First-principles data

PET-OMat-S (machine-learned potential) predicts that the (100) surface of Pb4SnTe5 (I4/mmm) (9.1 Å film) has a specific surface energy of 0.18 J m⁻². PET-OMat-S+D3(BJ) (machine-learned potential) gives RbAgS3 (rubidium silver sulfide) (C2/c, monoclinic) a volume per atom of 25.6 Å³ per atom. MACE-MPA-0 (machine-learned potential) gives a (0 0 1) slab of NiAu8 intermetallic (I4/mmm, tetragonal) (8.0 Å thick film) a specific surface energy of 0.95 J m⁻². HSE06 predicts that a neutral Mg-on-Sr antisite defect in TaMgSrBaO6 (F-43m, cubic) (simulation box of 40 atoms) has an average DOS within approximately ±0.4 eV of the Fermi level of 0.501 states/eV per atom. rigid-ion Morse (force field) gives magnesium metatitanate (MgTiO3) (P-1, triclinic) a volume per atom of 14.4 Å³ per atom. In the lab, MgTiO3 (R-3) shows a volume of 10.26 Å³/atom (diffraction). r2SCAN+SOC predicts that Mo3TaGe7Si (Pm, monoclinic) has an average DOS within approximately ±0.4 eV of the Fermi level of 0.223 states/eV per atom. r2SCAN gives the (10-10) surface of Cs3Rb2AuBi2 (R-3m) (5.5 Å film) a specific surface energy of 0.24 J m⁻². EAM (force field) gives CoNi3Cu3 intermetallic (R3m, rhombohedral) a VRH shear modulus G of 68.26 GPa, a Hill-averaged Young's modulus of 177.6 GPa, a c11 of 271.9 GPa, a c12 of 105.6 GPa, a c13 of 78.71 GPa and a c33 of 269.0 GPa. r2SCAN gives a neutral Y-on-Ga antisite defect in YPt3Ga4 intermetallic (P4/mmm, tetragonal) (32-atom cell, chemical potentials of the pure elements) a formation energy of -0.37 eV. r2SCAN predicts that Se substituting for S in LaAsS (Pnma, orthorhombic) (site fraction 1/8) has a length of lattice vector a of 17.87 Å, a length of lattice vector b of 3.985 Å, a lattice parameter c of 4.093 Å, an average distance from the dopant site to its 5 nearest neighbors of 2.979 Å and a volumetric strain based on volume per atom of 0.933 %. r2SCAN gives Y2Pd6B (yttrium palladium boride) (R-3m, rhombohedral) an E_f of -0.86 eV atom⁻¹. MS-PBEl predicts that a neutral Se-on-Pt antisite (site 2 of 5) in Pt5S2Se3Te5 (P3m1) (60-atom cell, from the pure elements) (remark: doubtful: it includes the strain energy of another functional's geometry) has a formation energy of 1.87 eV. PBEsol gives FeSi-type osmium monosilicide an E_f of -0.41 eV atom⁻¹. In experiments on OsSi (P213), the formation enthalpy is -65.2 kJ/mol (298 K). HSE06 predicts that a neutral vacancy on the O sublattice (site 1 of 5) in BiCoAsO5 (P-1, triclinic) (32-atom cell, chemical potentials of the pure elements) (remark: doubtful: it includes the strain energy of another functional's geometry) has a formation energy of 2.58 eV. PBEsol+D3(BJ) gives Cu substituting for Mg in melilite-type dicalcium magnesium disilicate (site fraction 1/4) a calculated electronic gap between occupied and empty levels of 0.884 eV. PET-MAD-S 1.6+D3(BJ) (machine-learned potential) predicts that Sn2Si3GeSe12 (P1, triclinic) has an incompressibility of 25 GPa. r2SCAN gives a ScGeSe(1 0 0) slab (P4/nmm, tetragonal) (7.3 Å thick film) a CBM depth below vacuum of 4.88 eV. AM05 predicts that a neutral vacancy on the Pt sublattice in Ti2PtAl3 intermetallic (Cmmm, orthorhombic) (simulation box of 36 atoms) has an average DOS within approximately ±0.4 eV of the Fermi level of 0.701 states/eV per atom. PBEsol gives LaNb2O6 (C2/m) a frequency of the lowest Γ-point optical mode (negative values denote imaginary frequencies) of 64.67 cm-1. LDA gives NaICl2 (P63/mmc) a calculated E_gap of 1.28 eV. PBEsol gives Sr3Pd2As3 (strontium palladium arsenide) (Cmcm, orthorhombic) an average DOS within approximately ±0.4 eV of the Fermi level of 0.357 states/eV per atom, a VRH shear modulus G of 32.20 GPa, a Hill-averaged Young's modulus of 81.39 GPa, a ν (Hill average) of 0.264, a longitudinal sound velocity v_l (polycrystalline) of 4.063 km s⁻¹ and a polycrystalline shear wave velocity of 2.302 km s⁻¹. PET-OMat-S (machine-learned potential) gives Hf substituting for Ta (site 2 of 3) in TiTa3Mo4 intermetallic (P4/mmm, tetragonal) (site fraction 1/12) a substitutional energy of 0.49 eV. r2SCAN gives a neutral vacancy on the Ta sublattice (6-fold site) in Ta4Zr2C5Si (Pm, monoclinic) (24-atom cell, chemical potentials of the pure elements) a formation energy of 4.82 eV. HSEsol gives a (10-10) slab of ZrCuAl intermetallic (P-62m, hexagonal) (22.7 Å thick film) (remark: doubtful: it includes the strain energy of another functional's geometry) a specific surface energy of 2.34 J m⁻². HSE06 predicts that La4GeP2Se (P2/m) has an average DOS within approximately ±0.4 eV of the Fermi level of 0.185 states/eV per atom. HSE06 predicts that MgZn5STe3Se2 (Pm) has a density of 4.926 g/cm3, an average distance from each atom to its closest neighbor of 2.505 Å, a length of lattice vector a of 7.255 Å, a length of lattice vector b of 4.180 Å, a lattice parameter c of 10.27 Å and an angle β between the conventional lattice vectors a and c of 90.42 °. r2SCAN predicts that Co2PdNi5 intermetallic (Pbam, orthorhombic) has an average DOS within approximately ±0.4 eV of the Fermi level of 1.088 states/eV per atom, a spin polarization around the Fermi energy of -75.38 % and a largest single-site spin moment (m_max) of 2.119 μB. HSE06 gives a (11-20) slab of Ru2Co intermetallic (P-6m2, hexagonal) (6.6 Å thick film) (remark: doubtful) an E_vac − E_F of 4.27 eV. HSE06 gives a neutral Sb vacancy (next to 2 Al and 4 In) in In3AlSb4 (P-1) (32-atom cell) an average DOS within approximately ±0.4 eV of the Fermi level of 0.428 states/eV per atom. r2SCAN+D3(BJ) gives a (1 1 0) slab of TiVRuSn intermetallic (F-43m, cubic) (6.7 Å thick film) a specific surface energy of 2.38 J m⁻². r2SCAN+D3(BJ)+SOC predicts that a neutral Te-on-Mo antisite (next to 1 S, 3 Se and 2 Te) in Mo4S2Se5Te (Pm) (24-atom cell, from the pure elements) (remark: doubtful: it includes the strain energy of another functional's geometry) has a formation energy of 5.33 eV. PBEsol gives the (010) surface of Sn2BiSbTe5 (Cm) (6.2 Å film) a CBM depth below vacuum of 3.77 eV.